Crystal & Space group & Method & Maximum magnetic moment on an individual atom [μ_B] & Spontaneous magnetization [T] & Energy advantage of parallel spin alignment over the best alternative arrangement [meV per magnetic atom] & experiment \\
\hline
sodium ferrite & Cc & r²SCAN+U & 3.70 & 0.00 & -273 & NaFeO2 (R-3m): saturation moment per atom = 1.25 μB (in a saturating field, pulsed-field magnetization to 25 T); NaFeO2 (β, Pna21): ordered moment = 4.2 μB (for Fe, 290 K) \\
Sr3Ru2O7F2 & P2/c & r2SCAN meta-GGA & 1.30 & 0.00 & -69 & - \\